Simulation summary

We ran DFT (PBE) on orthorhombic BeGeCTe in I2$_1$2$_1$2$_1$ and found that its density of states within about 0.2 eV of the Fermi level is 0.145 states/eV per atom.
We ran rigid-ion Morse (force field) on hexagonal titanium orthosilicate (TiSiO$_4$) in P-6m2 (+3% uniaxial strain along [1-100]) and found that its energy relative to the unstrained cell is 5.515 meV/atom and its uniaxial stress, positive in tension is 3.025 GPa.
When monoclinic Hf$_2$Ti$_6$CN$_3$ in C2/m (-4.5% uniaxial strain along [100]) is calculated with PET-MAD-S 1.6 (machine-learned potential), the volume is 13.3 Å³/atom.
We ran EAM (force field) on cubic TiTaMo$_2$ in Fm-3m and found that its lowest optical phonon at the zone centre (negative if imaginary) is 151.0 cm⁻¹.
When AlNbC2 in P-6m2 is calculated with WC, the calculated band gap is 0.00 eV.
When orthorhombic Ti$_4$AgCu$_3$ in Amm2 (-1% biaxial strain in the (001) plane) is calculated with DFT (PBEsol), the volume is 14.4 Å³/atom.
When orthorhombic TiMo in Cmmm (+1% uniaxial strain along [001]) is calculated with DFT (PBE), the volume is 16.0 Å³/atom.
We ran EAM (force field) on tetragonal Co$_4$Al$_3$Fe in P4/mmm (P4/mmm order with 33% unlike pairs) and found that its energy relative to the Im-3m order is -9.839 meV/atom.
We ran HSE03 on trigonal InGaPAs in P3m1 (-2.4% biaxial strain in the (0001) plane) and found that its calculated smallest direct gap is 0.565 eV.
When monoclinic SnGe$_3$Se$_4$ in Pm (-1.5% uniaxial strain along [010]) is calculated with rev-vdW-DF2, the energy relative to the unstrained cell is 0.923 meV/atom and the uniaxial stress, positive in tension is -0.756 GPa.
When orthorhombic PZT 50/50 (Pb$_2$ZrTiO$_6$) in Pmm2 (+1.2% biaxial strain in the (010) plane) is calculated with DFT (PBE), the longest distance from Ti to its first shell of neighbours is 2.082 Å and the strain normal to the (010) plane is -0.814 %.
When TiSiC2 in P63mc (at 4 GPa) is calculated with CHGNet 0.3.0 (machine-learned potential), the volume is 11.3 Å³/atom.
We ran GFN1-xTB (tight binding) on cubic Be$_4$Se$_3$S in P-43m (-1% biaxial strain in the (111) plane) and found that its energy relative to the unstrained cell is 2.458 meV/atom and its mean in-plane stress, positive in tension is -2.463 GPa.
When orthorhombic tungsten disilicide (WSi$_2$) in Immm (on the lattice of TiSi2) is calculated with WC, the calculated band gap is 0.00 eV. When WSi2 (hexagonal, P6222) is measured, the band gap is 0.4 eV (film, resistivity vs temperature).
When wurtzite mercury telluride (on the lattice of CdTe) is calculated with PET-OMat-S (machine-learned potential), the bulk modulus is 33 GPa. When unstrained HgTe (F-43m) is measured, the bulk modulus is 43.7 GPa (single crystal, 290 K, from measured single-crystal stiffnesses).
We ran DFT (PBEsol) on orthorhombic tantalum pentoxide (Ta$_2$O$_5$) in Cmmm (+3% uniaxial strain along [100]) and found that its calculated smallest direct gap is 2.612 eV. Measurements on unstrained Ta2O5 (Amm2) find a band gap of 4.0 eV (powder, diffuse reflectance).
We ran DFT (PBEsol) on YGa2Al3N6 in Cm and found that its mean distance from the Y site to its 4 nearest neighbours is 2.166 Å.
When a freestanding sheet of AuGaSSe is calculated with HSEsol, the calculated band gap is 0.00 eV.
We ran HSE06@PBE on a freestanding sheet of magnesium iodide (MgI$_2$) and found that its electron affinity is 2.41 eV.
When tetragonal Ta$_3$Mo$_3$N$_4$ in P4mm (+1% uniaxial strain along [110]) is calculated with DFT (r2SCAN), the lowest optical phonon at the zone centre (negative if imaginary) is 68.24 cm⁻¹.
We ran MACE-MPA-0 (machine-learned potential) on orthorhombic CoCuSn$_8$ in C222 and found that its shear modulus (Hill average) is 17.41 GPa, its Young's modulus (Hill average) is 47.32 GPa, its Poisson's ratio (Hill average) is 0.359, its longitudinal speed of sound in a polycrystal is 3.233 km/s, its transverse speed of sound in a polycrystal is 1.515 km/s and its elastic Debye temperature is 177.3 K.
When beta-quartz germanium dioxide (at 12 GPa) is calculated with optB88-vdW, the hole mass (harmonic mean over directions) is 2.342 m_e.
When monoclinic LiAgFeTe$_2$ in C2/m (at 3 GPa) is calculated with DFT (LDA) (remark: not the ground state), the magnetic moment is 0.61 μB/atom.
When rhombohedral MgZn$_4$S$_5$ in R3m (+0.5% biaxial strain in the (0001) plane) is calculated with DFT (PBE), the energy relative to the unstrained cell is 0.330 meV/atom and the mean in-plane stress, positive in tension is 0.657 GPa.